Simulation summary

With BLYP, we obtain for PbCdSSe [R3m] a volume of 31 Å³ per atom.
Calculations on MnFe4 [I4/mmm] (-1% biaxial strain in the (001) plane) with CHGNet 0.3.0 (machine-learned potential) yield a volume of 11 Å³ per atom.
Calculations on omeiite (OsAs2) [Pnnm] (+1.5% biaxial strain in the (010) plane) with GGA-PBEsol yield a volume of 17 Å³ per atom. Experimentally, unstrained OsAs2 (Pnnm) has a volume of 16.82 Å³/atom (diffraction).
With DFT-LDA, we obtain for TaMnRuAl [#216] a volume of 13 Å³ per atom.